Calculated properties

According to WC, TiRh5 (Cmmm) (ε = +2% along [001], all other strain components zero) has a density of states within about 0.2 eV of the Fermi level of 1.129 states/eV per atom.

At the GGA-PBEsol level, Rb2PN5 (Fmmm) shows a formation energy of 0.0 eV/atom.

At the AM05 level, CoPdCu2N (P4/mmm) (-4.5% biaxial strain parallel to (001)) shows a net magnetic moment of 0.3 μB/atom.

At the GGA-PBEsol level, Cs2LiTlCl6 (Fm-3m) shows a lowest optical phonon at the zone centre (negative if imaginary) of 39.62 cm⁻¹, a mean electronic relative permittivity of 3.545, a long-wavelength refractive index (mean over directions) of 1.883 and a birefringence (extraordinary less ordinary index) of 0.000.

At the r2SCAN+D4 level, ordered In0.5Al0.5P0.25As0.75 (P-4m2) shows a calculated band gap of 1.4 eV.

According to GGA-PBEsol, CaMgTe2 (R-3m) has a lowest optical phonon at the zone centre (negative if imaginary) of 81.17 cm⁻¹, a mean electronic relative permittivity of 7.674, a long-wavelength refractive index (mean over directions) of 2.770 and a birefringence (extraordinary less ordinary index) of 0.013.

At the SOGGA11-X level, ordered Mg0.5Zn0.5Se (R3m) (+3% biaxial strain parallel to (0001)) shows a calculated smallest direct gap of 4.122 eV.

At the r²SCAN level, BaZnO2 (R-3m) (at 2 GPa) shows a volume of 21 Å³/atom. In experiments on BaZnO2 (P3121) at ambient pressure, the volume is 17.00 Å³/atom (diffraction).

At the PET-MAD-S 1.6 (machine-learned potential) level, Al2GeS (I-42d) shows a bulk modulus of 70 GPa.

At the rVV10 level, CdSnS2 (Pmc2_1) (keeping the PbSnS2 lattice) shows a highest zone-centre vibration of the computed cell of 254.2 cm⁻¹.

At the HSE level, HfNb2WP4 (Pmm2) shows a density of states within about 0.2 eV of the Fermi level of 0.196 states/eV per atom.

At the MACE-MPA-0 (machine-learned potential) level, Mg2ScCu3 (P4/mmm) (keeping the Mg2ScPd3 lattice) shows a lowest optical phonon at the zone centre (negative if imaginary) of 84.05 cm⁻¹.

According to HSE, Cd4S3Se (I4/mmm) has a calculated band gap of 0.8 eV.

At the HSE level, ordered Sc0.25In0.5Al0.25N (Cmmm) shows a lattice constant a of 6.332 Å, a lattice constant b of 8.931 Å, a lattice constant c of 3.182 Å, a density of 6.600 g/cm³, a mean distance to the nearest neighbour of 2.183 Å and a shortest distance from N to its first shell of neighbours of 2.100 Å.

At the HLE16 level, LaAuO3 (Ama2) shows a calculated smallest direct gap of 1.745 eV.

According to OFR2, MgZnTe2 (P-31m) has a formation energy of -0.5 eV/atom.